B1 lanthanum monosulfide, biaxially strained by +2% in the (001) plane; WC; mean density of states in a window of roughly ±0.2 eV centred on EF 0.587 states/eV per atom; Fermi velocity averaged over the Fermi surface 6.747 10⁵ m/s
trigonal RuNbN₂ (#164); DFT (LDA); mean density of states in a window of roughly ±0.2 eV centred on EF 0.589 states/eV per atom
cubic NiSi₂ (nickel disilicide) (#225); DFT-PBEsol; mean density of states in a window of roughly ±0.2 eV centred on EF 0.293 states/eV per atom; Fermi velocity averaged over the Fermi surface 6.607 10⁵ m/s; free-carrier plasma energy averaged over all directions 5.545 eV; orientation-averaged ρλ product 12.84 10⁻¹⁶ Ω m² [lab value: plasma energy = 4.6 eV]
L12 AgPt₃ (#221); DFT-PBEsol; mean density of states in a window of roughly ±0.2 eV centred on EF 0.874 states/eV per atom; Fermi velocity averaged over the Fermi surface 4.034 10⁵ m/s; polycrystalline shear modulus in the Voigt-Reuss-Hill approximation 74.86 GPa; Young's modulus E in the Hill approximation 203.5 GPa; stiffness matrix element C11 307.2 GPa; stiffness matrix element C12 208.3 GPa
orthorhombic WMoGeSi (#25); vdW-DF2; mean density of states in a window of roughly ±0.2 eV centred on EF 0.429 states/eV per atom; Fermi velocity averaged over the Fermi surface 3.727 10⁵ m/s
beta-LiPb (#221); PBE+D3; mean density of states in a window of roughly ±0.2 eV centred on EF 0.328 states/eV per atom; Fermi velocity averaged over the Fermi surface 14.82 10⁵ m/s
hexagonal ReC₂ (#194), in the ReB₂ lattice; DFT (LDA); mean density of states in a window of roughly ±0.2 eV centred on EF 0.544 states/eV per atom
rock-salt lanthanum phosphide, under 8 GPa; DFT-PBEsol (remark: doubtful); mean density of states in a window of roughly ±0.2 eV centred on EF 0.140 states/eV per atom
Al2SbP (R-3m); DFT-PBEsol; mean density of states in a window of roughly ±0.2 eV centred on EF 0.372 states/eV per atom; Fermi velocity averaged over the Fermi surface 8.786 10⁵ m/s; polycrystalline shear modulus in the Voigt-Reuss-Hill approximation 26.44 GPa; Young's modulus E in the Hill approximation 71.73 GPa; stiffness matrix element C11 120.2 GPa; stiffness matrix element C12 69.09 GPa
δ′-NbN (P63/mmc), -2.4% biaxial strain in the (0001) plane; DFT-PBE; mean density of states in a window of roughly ±0.2 eV centred on EF 0.174 states/eV per atom; Fermi velocity averaged over the Fermi surface 4.686 10⁵ m/s
face-centered cubic platinum, under 10 GPa; DFT-PBEsol; mean density of states in a window of roughly ±0.2 eV centred on EF 1.680 states/eV per atom; Fermi velocity averaged over the Fermi surface 4.584 10⁵ m/s; free-carrier plasma energy averaged over all directions 9.207 eV; orientation-averaged ρλ product 3.363 10⁻¹⁶ Ω m² [lab value: Pt (fcc, Fm-3m) at ambient pressure: plasma energy = 5.15 eV (optical)]
D022 TaAl3 (I4/mmm); revPBE; mean density of states in a window of roughly ±0.2 eV centred on EF 0.154 states/eV per atom; Fermi velocity averaged over the Fermi surface 3.503 10⁵ m/s